Calculated properties

With r2SCAN, we obtain for ordered PbS0.2Te0.8 [I4/mmm] a calculated smallest direct gap of 0.721 eV.

Calculations on WMo2 [P-3m1] (under biaxial strain of -0.5% in the (0001) plane) with PET-MAD-S 1.6 (machine-learned potential) yield a lowest optical phonon at the zone centre (negative if imaginary) of 159.3 cm⁻¹.

Calculations on InTe [P63/mmc] with LDA yield an energy of formation of -0.32 eV per atom. When InTe (I4/mcm) is measured, the formation enthalpy is -17.2 kcal/mol, or -0.373 eV/atom (298 K).

With PBE, we obtain for YbReMnSb2 [P3m1] a volume of 23.1 Å³ per atom.

With PBE0@PBE, we obtain for a sheet of In3Al2GaSe6 (+0.75% biaxial strain in its plane) a calculated smallest direct gap of 3.308 eV.

With r2SCAN, we obtain for Ba3Ti2ZrO9 [Cmmm] (under biaxial strain of -2.4% in the (001) plane) a lattice constant a of 5.603 Å, a lattice constant b of 16.80 Å, a lattice constant c of 4.157 Å, a density of 6.304 g/cm³, a mean distance to the nearest neighbour of 2.131 Å and a shortest distance from Ti to its first shell of neighbours of 1.920 Å.

Calculations on ordered Ge0.25Si0.75 [R-3m] with LDA yield a lowest optical phonon at the zone centre (negative if imaginary) of 33.48 cm⁻¹.

Calculations on ordered Hf0.5Zr0.25Ti0.25Se2 [I-42m] with PBEsol yield a calculated smallest direct gap of 0.279 eV.

With r2SCAN, we obtain for ScAuSi [P-6m2] a lattice constant a of 4.223 Å, a lattice constant c of 6.880 Å, a density of 8.439 g/cm³, a mean distance to the nearest neighbour of 2.612 Å, a shortest distance from Si to its first shell of neighbours of 2.501 Å and a longest distance from Si to its first shell of neighbours of 3.176 Å. When it is measured, a = 4.212, c = 6.803 Å (diffraction).

Calculations on Ni8Ge3Si5 [Pm] (-0.75% biaxial strain in the (001) plane) with PBEsol yield a density of states within about 0.4 eV of the Fermi level of 0.286 states/eV per atom, an energy relative to the unstrained cell of 1.396 meV/atom and a mean in-plane stress, positive in tension of -2.288 GPa.

With PET-OMAD-S (machine-learned potential), we obtain for Li4SrSe2I2 [P4/mmm] (-2% strain applied along the [110] axis) an energy relative to the unstrained cell of 1.582 meV/atom and a uniaxial stress, positive in tension of -0.946 GPa.

With MACE-MPA-0+D3(BJ) (machine-learned potential), we obtain for ordered AlP0.25As0.75 [Pmm2] an energy of formation of -0.46 eV per atom.